Calculated properties

formula  symmetry  case  theory  remark  volume [Å³ per atom]  expt.
Zr3GeN  Cmcm  -  PET-OMAD-S (machine-learned potential)  -  16.4  -
tetragonal AgCuMgSiSe4  I-4, tetragonal  -  DFT-PBEsol  -  23.0  -
γ-FeSi2  -  -  DFT (LDA)  -  12.4  FeSi2 (P4/mmm): volume = 12.88 Å³/atom (diffraction)
cubic In2Ga2PAs3  F-43m, cubic  -  DFT-r2SCAN  -  24.9  -
TiNi3Ge2  P63/mmc  -  DFT-r2SCAN  -  12.6  -
cubic Ta  Fd-3m, cubic  -  rMS-RPBEl  -  18.4  Ta (P-421m): volume = 18.34 Å³/atom (diffraction)
CdSbO2F  P21/m  -1% uniaxial strain along [010]  r²SCAN+D3(BJ)  -  15.4  -
orthorhombic Co2Pd2Cu3  Imm2, orthorhombic  -  DFT-PBEsol  -  12.1  -
triclinic Cr4Al11  P-1, triclinic  +3.6% uniaxial strain along [100]  DFT-PBEsol  -  14.7  -
monoclinic PtCu  C2, monoclinic  -3.6% biaxial strain in the (100) plane  DFT-PBEsol  -  12.8  -
Bi2CF2  P-3m1  -  optB88-vdW  -  17.6  -
zinc-blende HgS  -  -  WC  -  25.7  volume = 25.05 Å³/atom (diffraction)
orthorhombic Mg2Zn3S5  Imm2, orthorhombic  -  MACE-MPA-0 (machine-learned potential)  -  21.4  -
Cs2LuInI6  P4/mmm  P4/mmm order with 67% unlike pairs  DFT-PBEsol  -  47.1  -
trigonal Ti3C2  P-3m1, trigonal  -  r²SCAN+SOC  -  12.1  -
ZrNiGe2  P4/nmm  -  DFT-PBEsol  -  15.8  -
monoclinic Au8Ag2InGa  C2/m, monoclinic  Immm order  PET-MAD-S 1.6 (machine-learned potential)  -  17.8  -
IrSn4  Ccce  -3.6% biaxial strain in the (010) plane  CHGNet 0.3.0 (machine-learned potential)  -  23.8  unstrained IrSn4 (I41/acd): volume = 22.66 Å³/atom (diffraction)
Ba2SiGeTe6  P1  -  SevenNet-l3i5 (machine-learned potential)  -  38.5  -
tetragonal NbTiN  P4/nmm, tetragonal  -  DFT-HSE06  -  12.8  -
tetragonal Fe2PtNiN  P4/mmm, tetragonal  at 10 GPa  DFT-PBEsol  -  10.5  -
monoclinic RbAuCl4  P21/c, monoclinic  -  DFT (LDA)  -  26.5  RbAuCl4 (C2/c): volume = 29.33 Å³/atom (diffraction)
orthorhombic WCrMn  Imma, orthorhombic  -  DFT-r2SCAN  -  12.5  -
D03 Fe3Al  -  +2% biaxial strain in the (111) plane  SCAN+rVV10  doubtful  12.1  -
monoclinic RbLiCuP  P21/m, monoclinic  -  PET-OMat-S (machine-learned potential)  -  24.3  -
tetragonal RhPt5Ni4  P4/mmm, tetragonal  -  MACE-MPA-0 (machine-learned potential)  -  13.7  -
tetragonal Pd6AuCu  P4/mmm, tetragonal  -  DFT-PBEsol  -  14.5  -
monoclinic HfTiS4  C2/m, monoclinic  -  r²SCAN+D3(BJ)  -  20.6  -
Al5NAs2P2  R3m  -  DFT-r2SCAN  -  19.3  -
orthorhombic Co5CuTi6  Cmmm, orthorhombic  -  DFT-PBEsol  -  12.9  -
monoclinic Ge3C4  C2/m, monoclinic  -  DFT-r2SCAN  -  11.2  -
cubic Sr2GePtO6  Fm-3m, cubic  -  rSCAN  -  11.8  -